Ca2Fe2PbO7 (Cmc21) was studied in r²SCAN, where its maximum atom-resolved spin moment equals 3.980 μB.
TiTaRu2 (Fm-3m) was studied in GGA-PBEsol, where its average electron speed at the Fermi level equals 3.550 10⁵ m/s.
MnFeGe4 (I422) (+1% biaxial strain in the (100) plane) was studied in SevenNet-l3i5 (machine-learned potential), where its strain energy equals 1.461 meV atom⁻¹ and its direction-averaged in-plane stress σip (positive for tension) equals 1.554 GPa.
Within LDA, HfTi3Si4 (Pmmn) (remark: doubtful: it includes the strain energy of another functional's geometry) is found to have an E_form of -0.59 eV/atom.
Within LDA, CdI2-type hafnium disulphide (-3% biaxial strain in the (0001) plane) is found to have a volume per atom of 19.6 Å³ per atom.
Within PET-OMAD-S (machine-learned potential), LuLaRu6Si4 (P6/mmm) is found to have a frequency of the lowest Γ-point optical mode (negative values denote imaginary frequencies) of -102.1 cm-1.
Within r²SCAN, Sr3HfTiO7 (I4mm) (+2.4% biaxial strain in the (001) plane) is found to have a unit-cell edge length a of 4.115 Å, a cell length c of 20.30 Å, a volumetric mass density of 5.811 g cm⁻³, a mean nearest-neighbor separation of 2.143 Å, a d_min(Sr–first shell) of 2.422 Å and a longest Sr bond length in the first coordination shell of 2.921 Å.
Within GGA-PBEsol, Mg2GeO2Te2 (Cm) is found to have an E_form of -1.27 eV/atom.
Within r²SCAN, HSbTe3 (R-3) (remark: doubtful: it includes the strain energy of another functional's geometry) is found to have an E_form of 0.28 eV/atom.
tricobalt tetroxide (Fd-3m) (-4.5% biaxial strain in the (001) plane, other dimensions held) was studied in GGA-PBE, where its maximum atom-resolved spin moment equals 2.167 μB and its direction-averaged in-plane stress σip (positive for tension) equals -25.53 GPa. Measurements on unstrained Co3O4 (spinel, Fd-3m) find an ordered moment of 3.4 μB (for Co, neutron diffraction).
Within SevenNet-0 (machine-learned potential), ScFe2BiO6 (R3) is found to have a C44 of 54.98 GPa, a polycrystalline Poisson's ratio ν (Hill average) of 0.297, a longitudinal wave velocity of the polycrystalline aggregate of 5.500 km s⁻¹, a transverse sound velocity vt of the polycrystalline aggregate of 2.957 km s⁻¹ and a Debye temperature derived from elastic moduli of 428.4 K.
Within CHGNet 0.3.0 (machine-learned potential), CuCrO2 (C2/m) (+0.5% biaxial strain in the (001) plane) (remark: doubtful) is found to have a volume per atom of 11.6 Å³ per atom. As measured, unstrained CuCrO2 (R-3m) has a volume of 10.91 Å³/atom (diffraction).
rhodium metal (Fm-3m) was studied in GGA-PBE, where its volumetric mass density equals 12.18 g cm⁻³, its mean nearest-neighbor separation equals 2.708 Å, its unit-cell edge length a equals 3.829 Å and its mean Rh-site bond distance (CN = 12) equals 2.708 Å. As measured, Rh (Fm-3m) has a density of 12.41 g/cm³ (at STP) and a = 3.804 Å (cF4).
indium monotelluride (P63/mmc) (+0.8% uniaxial strain along [11-20]) was studied in LDA, where its strain energy equals 0.333 meV atom⁻¹ and its uniaxial stress σ (positive in tension) equals 0.392 GPa.
NiMn2Se4 (Fd-3m) (-1.5% uniaxial strain along [001]) was studied in GGA-PBE (remark: doubtful), where its net magnetization equals 0.83 Bohr magnetons per atom.
Ba2ZnS3 (P-6) was studied in PBEsol+D3(BJ), where its electron effective mass equals 0.53 mₑ.
ZrTiN2 (P4/mmm) (+1% biaxial strain in the (110) plane) was studied in GGA-PBEsol, where its unit-cell edge length a equals 3.130 Å, its cell length c equals 4.444 Å, its volumetric mass density equals 6.375 g cm⁻³, its mean nearest-neighbor separation equals 2.198 Å, its d_min(Zr–first shell) equals 2.198 Å and its longest Zr bond length in the first coordination shell equals 2.228 Å.
TiTaCo6 (P4/mmm) was studied in GGA-PBE, where its volume per atom equals 11.7 Å³ per atom.
Within GGA-PBEsol, Al4O5 (Cmcm) (at 7.5 GPa) is found to have a longest Al bond length in the first coordination shell of 1.931 Å and a ΔV/V of -5.193 %.
Sn2S3Se (Pm) (on the lattice of W2S3Se) was studied in LDA, where its density of electronic states g(E) within roughly 0.2 eV on either side of the Fermi level equals 0.341 states/eV per atom.
zinc-blende gallium(III) nitride was studied in GGA-PBEsol, where its electron effective mass equals 0.16 mₑ. As measured, GaN (F-43m) has an electron mass of 0.15 m_e (zincblende, band edge).
Within MACE-MPA-0 (machine-learned potential), fcc platinum (at 3 GPa) is found to have a volume per atom of 15.5 Å³ per atom. Measurements on Pt (Fm-3m) at ambient pressure find a volume of 15.09 Å³/atom (diffraction).
zirconium nitride fluoride (F-43m) (+1% uniaxial strain along [001], other dimensions held) was studied in GGA-PBEsol, where its ε(0) equals 36.9.
cubic BaCl2 (Fm-3m) (+0.75% uniaxial strain along [001]) was studied in GW (G0W0 from PBE), where its calculated band gap equals 7.65 eV.
ScBa2Cu3O7 (Pmmm) was studied in GGA-PBE, where its volume per atom equals 13.3 Å³ per atom.
Mo4S7Se (Pm) (-4.5% biaxial strain in the (001) plane) was studied in PBE+D3(BJ), where its unit-cell edge length a equals 5.232 Å, its b-axis length equals 3.023 Å, its cell length c equals 12.38 Å, its volumetric mass density equals 5.827 g cm⁻³, its mean nearest-neighbor separation equals 2.382 Å and its d_min(Se–first shell) equals 2.501 Å.
Within LDA, a two-dimensional (2D) nanosheet of SnSb2Te4 (+6% uniaxial strain in its plane, at right angles to a shortest lattice vector, other dimensions held) is found to have a CBM depth below vacuum of 5.04 eV.
Within r²SCAN+rVV10, barium monoxide (P4/nmm) (remark: doubtful) is found to have a hole effective mass mh* harmonically averaged over directions of 1.681 mₑ.
HfZrCl8 (P2) was studied in GGA-PBE (remark: doubtful), where its electron effective mass equals 6.36 mₑ.
Within PET-OMat-S (machine-learned potential), Zn2Hg2S2TeSe (Pm) is found to have an incompressibility of 49 GPa.
Within GGA-PBE, a two-dimensional (2D) nanosheet of CaZnCl4 (+0.75% biaxial strain in its plane) is found to have a mean nearest-neighbor separation of 2.550 Å, a thickness between the outermost atoms of 2.805 Å, a d_min(Cl–first shell) of 2.477 Å and a longest Cl bond length in the first coordination shell of 2.756 Å.
Ga7AlSb8 (P3m1) was studied in PET-OMAD-S (machine-learned potential), where its volume per atom equals 28.6 Å³ per atom.